DFT results

monoclinic Sr2SbVO6 [No. 6], uniaxially strained by -1% along [100]
functional: PBE
lattice parameter a: 3.844 Å
lattice parameter b: 6.177 Å
cell parameter along the c axis: 7.109 Å
density: 4.530 g/cm^3
mean nearest-neighbour (NN) spacing: 1.996 Å
smallest first-neighbour distance of strontium: 2.528 Å

ZrTe2O8, 2D form
functional: HSE06@PBE
electron affinity: 5.66 eV

M-type lutetium orthotantalate
functional: PBEsol
remark: doubtful: it includes the strain energy of another functional's geometry
formation energy per atom: -3.36 eV atom⁻¹

orthorhombic SnSi2O6 [No. 21], +4.5% equibiaxial strain in (001)
functional: PET-OMat-S (machine-learned potential)
cell volume per atom: 16.9 Å³/atom

trigonal stannic oxide (SnO2) [No. 154]
functional: HSEsol
theoretical minimum direct energy gap: 3.318 eV
experimental value: SnO2 (P42/mnm): band gap = 3.6 eV (300 K, optical)

monoclinic Hf2GeSi3 [No. 5]
functional: PBEsol
density: 8.833 g/cm^3
mean nearest-neighbour (NN) spacing: 2.639 Å
lattice parameter a: 5.050 Å
lattice parameter b: 8.596 Å
cell parameter along the c axis: 5.115 Å
∠(a, c) of the conventional cell: 119.5 °

hexagonal silicon dioxide (SiO2) [No. 181], -1.2% equibiaxial strain in (11-20)
functional: non-SCC DFTB (tight binding)
cell volume per atom: 12.9 Å³/atom
experimental value: unstrained SiO2 (P6222): volume = 13.23 Å³/atom (diffraction)

monoclinic Ge2NPO [No. 9], +2.4% equibiaxial strain in (001)
functional: HSE06@PBE
theoretical minimum direct energy gap: 3.264 eV

zinc-blende ZnS [F-43m], -2% uniaxial strain along [111]
functional: GW (G0W0 from PBEsol)
theoretical minimum direct energy gap: 3.270 eV
experimental value: unstrained ZnS (zincblende, F-43m): band gap = 3.7 eV (300 K)

orthorhombic Fe4V2YSi6 [No. 63]
functional: PBE
magnetization M: 0.00 Bohr magnetons per atom

CuSO4 [F-43m], at 1.5 GPa
functional: PBEsol
magnetization M: 0.17 Bohr magnetons per atom

B1 sodium fluoride
functional: PBE
density: 2.692 g/cm^3
mean nearest-neighbour (NN) spacing: 2.348 Å
lattice parameter a: 4.696 Å
average Na-site bond length (6 nearest neighbors): 2.348 Å
experimental value: density = 2.78 g/cm³ (villiaumite), a = 4.634 Å (powder, X-ray diffraction)